{"compound": "FeB4", "space_group": "Immm", "method": "MS-PBEl", "volume [Å³/atom]": 7.3, "measured": "FeB4 (Pnnm): volume = 7.28 Å³/atom (diffraction)"}